Computed values

We ran DFT (PBE) on La3LuO4Cl4 in I4mm and found that its cell volume per atom is 19.2 Å3/atom.
When a (110)-oriented surface of GeAlAsSe in P4/mmm (13.7 Å slab) is calculated with DFT (PBE), the work function φ is 4.16 eV.
When the (010) surface of ZrGa2 in Cmmm (19.5 Å film) is calculated with DFT-LDA, the work function φ is 4.21 eV.
When a neutral vacant nitrogen site (site 1 of 8) in GeSi2N4 in Pm (28-site supercell, all Δμ = 0 relative to the elemental phases) is calculated with SCAN (remark: doubtful: it includes the strain energy of another functional's geometry), the formation energy is 5.70 eV.
When a neutral vacant selenium site in copper rhodium selenide CuRh2Se4 in I41/amd (28-site supercell, all Δμ = 0 relative to the elemental phases) is calculated with SevenNet-0 (machine-learned potential), the formation energy is 1.29 eV.
We ran PET-OMat-S (machine-learned potential) on substitutional silicon on the arsenic site in InGaPAs in I212121 (sublattice concentration 1/8) and found that its ΔE_sub is 1.23 eV.
When a (001)-oriented surface of bcc Mo (9.5 Å slab) is calculated with DFT (PBE), the surface energy per unit area is 3.17 J m-2. As measured, Mo (Im-3m) has a mean surface energy of 1.96 J/m² (solid at melting point).
We ran rev-vdW-DF2 on a sheet of SnGeSe2 in P21/m (2 layers) and found that its conduction band minimum below the vacuum level is 4.13 eV.
We ran r2SCAN+D3(BJ) on a 2D form of tungsten molybdenum oxide WMoO4 in Cm (5L) and found that its calculated lowest direct bandgap is 1.631 eV.
When Ge2SSe3 in C2 is calculated with DFT (PBE), the calculated widest band gap in the vicinity of the Fermi level is 1.747 eV and the calculated energy gap between occupied and unoccupied states is 1.747 eV.
When Fe3Co intermetallic in R-3m is calculated with DFT (PBEsol), the DOS within ~0.4 eV of EF is 0.817 states/eV per atom, the spin polarisation in the vicinity of the Fermi level is -8.31 % and the largest atomic spin magnetic moment is 2.413 μ_B.
We ran PET-MAD-S 1.6 (machine-learned potential) on the cesium rhodium copper carbide Cs4RhCuC4 in P-3m1 and found that its cell volume per atom is 28.4 Å3/atom.
When the zirconium gallium hydride ZrGaH3 in Cmcm is calculated with DFT-LDA (remark: doubtful: it includes the strain energy of another functional's geometry), the E_form is -0.40 eV/atom.
When substitutional aluminum on the tin site in SnSe2O6 in Pa-3 (sublattice concentration 1/4) is calculated with DFT (PBE), the calculated widest band gap in the vicinity of the Fermi level is 2.900 eV and the calculated energy gap between occupied and unoccupied states is 0.000 eV.
When Cd3Zn2S3Se2 in R3m is calculated with DFT-LDA (remark: doubtful: it includes the strain energy of another functional's geometry), the E_form is -0.65 eV/atom.
We ran TPSS on MnFe4B2Si in I4/mcm and found that its net magnetic moment μ is 1.06 μB per atom. When MnFe4B2Si (alloy, tetragonal Cr5B3 type, I4/mcm) is measured, the saturation moment per atom is 1.065 μB (5 K, SQUID magnetometry).
We ran DFT (PBE) on a neutral vacant oxygen site (site 2 of 4) in cadmium zinc tungsten oxide CdZnW2O8 in P2 (24-site supercell, all Δμ = 0 relative to the elemental phases) and found that its formation energy is 4.04 eV.
When the (11-20) surface of GaAlNP in P3m1 (3.5 Å film) is calculated with DFT (PBE), the conduction band minimum below the vacuum level is 3.11 eV.
We ran DFT (PBE) on Cs2Sn4Cl5Br5 in Cm and found that its a-axis lattice constant is 12.07 Å, its b lattice parameter is 15.78 Å, its unit-cell edge length c is 8.514 Å, its ρ_calc is 3.804 g/cm3, its mean nearest-neighbour distance is 2.830 Å and its angle between the a and c axes of the conventional cell is 134.8 °.
When a neutral vacant vanadium site in iron vanadium nitride Fe2VN3 in P3m1 (periodic cell with 24 atoms) is calculated with DFT (PBEsol) (remark: doubtful), the DOS within ~0.4 eV of EF is 0.573 states/eV per atom.
When substitutional antimony on the tin site in Si4Ge3Sn in P1 (sublattice concentration 1/4) is calculated with GFN1-xTB (tight binding), the calculated energy gap between occupied and unoccupied states is 0.000 eV.
We ran MACE-MPA-0 (machine-learned potential) on a 2D form of AlGa3Te2SeS and found that its E_mix (reference: Ga4Te2SeS and Al4Te2SeS sheets of the same type) is -13.43 meV atom⁻¹.
We ran HSE03 on Si substituting for As (site 3 of 3) in a sheet of Ge2AsP (16.7% Si) (remark: doubtful) and found that its ionization potential (IP) is 5.78 eV.
We ran PET-OMat-S (machine-learned potential) on substitutional tin on the gallium site in indium gallium phosphide In3GaP4 in Amm2 (-0.75% biaxial strain in the (001) plane, 1/4 doping) and found that its ΔE_sub is 0.87 eV.